DFT results

crystal & symmetry & system & experiment & theory & remark & result \\
\hline
B20 RuGe & - & - & - & PBEsol & - & volume 14.5 Å³/atom \\
AlN & - & - & formation enthalpy = -318.4 kJ/mol (wurtzite, 300 K) & PBE & - & formation energy -1.41 eV/atom \\
ordered Ga0.25Al0.75N & Cm & under biaxial strain of -1% in the (001) plane & - & PBEsol & - & hole mass (harmonic mean over directions) 0.664 m_e; energy relative to the unstrained cell 2.686 meV/atom; mean in-plane stress, positive in tension -3.951 GPa \\
CsRb2Fe3F9 & P6_3/mmc & - & - & PBE+U & - & lattice constant a 6.201 Å; lattice constant c 14.66 Å \\
In2S3 & Imm2 & - & In2S3 (I41/amd): formation enthalpy = -355.8 kJ/mol, or -0.7375 eV/atom (298 K) & PBEsol+D3 & doubtful: it includes the strain energy of another functional's geometry & formation energy -0.66 eV/atom \\
TaMo3N4 & P-3m1 & - & - & PBE & - & volume 10.3 Å³/atom \\
cubic KTaO3 & - & uniaxial strain ε = +1.5% along [110] & - & PBEsol & - & energy relative to the unstrained cell 2.365 meV/atom; uniaxial stress, positive in tension 4.199 GPa \\
HfNb2TiC4 & C2/m & -1% biaxial strain in the (100) plane & - & r²SCAN & - & volume 11.1 Å³/atom \\
AlBNP & P-6m2 & at 1 GPa & - & PBE+D3(BJ) & - & change in volume -3.736 % \\
K2PdC2 & P-3m1 & +1.2% uniaxial strain along [0001] & K2PdC2 (P-3m1): optical gap = 2.55 eV (at the absorption edge's inflection point, at an unstated temperature, by diffuse reflectance, on a powder) & PBE & - & computed band gap 1.48 eV \\
Y2NP & R-3m & uniaxial strain ε = -0.8% along [1-100] & - & PBEsol & - & mean transverse strain 0.225 % \\
Pt2CuAl & P4/mmm & uniaxial strain ε = +1.2% along [001] & - & MACE-MPA-0 (machine-learned potential) & - & volume 14.1 Å³/atom \\
zinc blende ZnS & F-43m & under biaxial strain of +1% in the (001) plane & unstrained ZnS (F-43m): volume = 20.51 Å³/atom (diffraction) & Stillinger-Weber (force field) & - & volume 19.9 Å³/atom \\
ZrNbN2 & P4/mmm & -4.5% biaxial strain in the (001) plane & - & PBEsol & - & volume 10.3 Å³/atom \\
RuFe & Cm & under biaxial strain of +1% in the (001) plane & - & WC & doubtful & density of states within about 0.2 eV of the Fermi level 1.454 states/eV per atom \\
bcc Fe & Im-3m & - & a = 2.87 Å (298 K) & PBE & - & mean distance to the nearest neighbour 2.463 Å; lattice constant a 2.844 Å; mean distance from the Fe site to its 8 nearest neighbours 2.463 Å \\